DFT results

r2SCAN meta-GGA run on (101̄3)-oriented YAgSn surface (space group P6₃mc) finished: surface formation energy = 1.2 J m-2
r2SCAN meta-GGA run on MoP (space group P-6m2) finished: magnetic moment per atom = 0.0 Bohr magnetons per atom
PBE run on MoC/HfO₂ (2.9 nm)/SiO₂ (0.4 nm) with 1 Al in the cap plane and 2 Pt in the contact plane finished: threshold voltage = 0.368 V, log10 of the gate leakage J_leak = -7.57 A/cm², 2D carrier density in the channel = 5.21 10¹²/cm², effective work function = 4.57 eV, ideal work of adhesion = 2.85 J m-2
rev-vdW-DF2 run on PbGeS₂ (space group Pmc2₁) finished: formation enthalpy = -0.4 eV/atom
r2SCAN+rVV10 run on Hf2Bi (space group I4/mmm) finished: density = 13.66 g/cm3, E_hull (compound itself excluded from the hull) = 77 meV per atom, cohesive energy per atom = 5.47 eV/atom, density of states at the Fermi energy = 0.74 per eV per atom
r2SCAN meta-GGA run on Zr₂Ga₃Sn (space group Pmma) finished: modulus of elasticity in shear = 54 GPa, Young's modulus = 136 GPa
GGA-PBEsol run on Si-terminated 3C-SiC(111) with 1/3 ML each of As, CCH and H under −3% strain (remark: counted from the hydrogen-terminated face) finished: induced surface stress = -0.246 N/m
r2SCAN meta-GGA run on (100)-oriented B27-titanium monoboride surface finished: WF = 2.8 eV
HSE06 defect energies in mass action run on 4H-SiC crystal grown at 2200 °C (anion share 1) with Al incorporated at 10^20.35 cm⁻³ (remark: in holes, at the solubility limit) finished: common logarithm of the doping limit per cubic centimetre = 19.38
HSE06 hybrid DFT run on CuGaCl₄ (space group C222₁) finished: calculated direct band gap = 3.77 eV
r2SCAN meta-GGA run on Cu₆GaAl (space group Fm3̄m) finished: formation enthalpy = -0.1 eV/atom
GLLB-SC run on ReSeS (space group F-43m) finished: calculated GLLB-SC band gap = 0.79 eV [measured: ReSeS (alloy, P-1): optical gap = 1.39 eV (exciton peak in optical absorption)]
r2SCAN meta-GGA run on AcPtInSn₂ (space group P4/nmm) finished: formation enthalpy = -0.6 eV/atom
optB86b-vdW run on InSnF3 (space group R-3) finished: formation enthalpy = -2.1 eV/atom
r2SCAN meta-GGA run on Lu₂Ni₂I (space group P6₃/mmc) finished: volume per atom = 22 Å³ per atom
HSE06 hybrid DFT run on thorium(IV) nitride (Th₃N₄) (space group R3̄m) finished: calculated VBM–CBM gap = 2.4 eV [measured: band gap = 1.7 eV]